First-principles data

[r2SCAN] SrCu2N2 in P2/m (remark: without LO-TO splitting): top zone-centre optical mode = 692 1/cm
[PBEsol] Be9Mg2Ga in P-62m: volume per atom = 11.1 Å³/atom
[LDA] ordered Mg0.75Zn0.25O in P3m1, (11-20) facet, film thickness 6.4 Å: calculated lowest direct bandgap = 2.369 eV
[LDA] ordered WS1.25Se0.75 in P1, neutral Se_S defect (site 5 of 5), 24-atom cell, chemical potentials of the pure elements (remark: doubtful: it includes the strain energy of another functional's geometry): defect formation enthalpy ΔHf = 0.67 eV
[rigid-ion Morse (force field)] A-type Sc2O3: volume per atom = 11.7 Å³/atom; vs experiment: Sc2O3 (Ia-3): volume 11.80 Å³/atom (diffraction)
[PBEsol] Mg2Cd2SeTe3 in Cm: shear modulus (VRH average) = 12.55 GPa, modulus of elasticity (Hill average) = 34.13 GPa, Poisson's ratio (Hill) = 0.359
[PET-OMAD-S+D3(BJ) (machine-learned potential)] ordered AlP0.6As0.4 in R3m: shear modulus (VRH average) = 39.34 GPa, modulus of elasticity (Hill average) = 101.6 GPa, single-crystal elastic constant C11 = 142.8 GPa, single-crystal elastic constant C12 = 55.43 GPa, single-crystal elastic constant C13 = 45.42 GPa, single-crystal elastic constant C33 = 150.7 GPa
[PBEsol] Sc4In2GaAlN8 in Cm: mh* (harmonic average over directions) = 0.484 m_e, alloy formation enthalpy from the Cm parent compounds Sc4In3AlN8 and Sc4Ga3AlN8 = 5.506 meV atom⁻¹
[PBEsol] Co3Pd in Imm2, (100) facet, film thickness 5.1 Å: net magnetic moment μ = 1.49 μ_B/atom
[PBEsol] YGe2TaO8 in I-4: average electronic part of the relative permittivity = 4.959, orientationally averaged refractive index in the long-wavelength limit = 2.227, linear birefringence (e-ray index minus o-ray index) = -0.087
[r²SCAN+D4] wurtzite CdTe in P63mc: E_f = -0.54 eV per atom; vs experiment: CdTe (F-43m): formation enthalpy -92.47 kJ/mol
[PBE] Sc3InGa2N6 in C2/m (remark: doubtful: the cell and its end members may not have kept one structure): alloy formation enthalpy from the P4/mmm parent compounds ScGaN2 and ScInN2 = 1.151 meV atom⁻¹
[r²SCAN+rVV10] ε-Ag3Sn, (100) facet, film thickness 12.2 Å (remark: doubtful: it includes the strain energy of another functional's geometry): specific surface energy = 0.95 J/m2
[PBE] B1 CaSe, P_Se defect, 1 of 16 replaced (remark: doubtful: the moment doesn't fit the electron count, so bands are partly filled on this k-mesh): net spin magnetization integrated over the cell = 0.777 Bohr magnetons, maximum atom-resolved spin moment = 0.185 Bohr magnetons
[PET-OMat-S (machine-learned potential)] InGa3AlPAs4 in Cm: longitudinal wave velocity of the polycrystalline aggregate = 4.812 km/s, vt (polycrystal) = 2.770 km/s, Debye temperature (elastic) = 316.7 K
[rSCAN] wurtzite AlAs, (10-10) facet, film thickness 10.4 Å: specific surface energy = 0.75 J/m2
[PBEsol] Rb2SbCl6 in Fm-3m, Br substituting for Cl, 1 in 24: energy of substitution = 0.22 eV
[r2SCAN] Ru2Rh3NiAl6 in Pmmm: volume per atom = 13.0 Å³/atom
[PBE] SnSi2 in Imm2: calculated lowest direct bandgap = 0.677 eV
[WC] ordered Hf0.75Ti0.25O2 in C222, neutral V_Hf defect (site 2 of 2), 36-atom cell, chemical potentials of the pure elements (remark: doubtful: it includes the strain energy of another functional's geometry): defect formation enthalpy ΔHf = 16.77 eV
[GFN1-xTB (tight binding)] InGaAl6P6As2 in Cm: shear modulus (VRH average) = 32.79 GPa, modulus of elasticity (Hill average) = 84.78 GPa, highest Gamma-point phonon wavenumber of the calculated cell = 413.2 1/cm, alloy formation enthalpy from the R3m parent compounds GaAl3P3As and InAl3P3As = -12.47 meV atom⁻¹
[PBE] tetragonal γ-LiAlO2, N_O defect, 12.5% N substitution: lattice constant a = 5.265 Å, c-axis lattice parameter = 6.334 Å, doped-site bond distance d_avg, averaged over the 4 nearest neighbours = 1.993 Å, atomic volume change ΔΩ/Ω0 = 2.317 %
[optB88-vdW] CuSe in P4/nmm: electronic density of states near the Fermi level (within about 0.4 eV) = 0.673 states/eV per atom
[PBEsol] zinc-blende SnC in F-43m: E_f = 0.75 eV per atom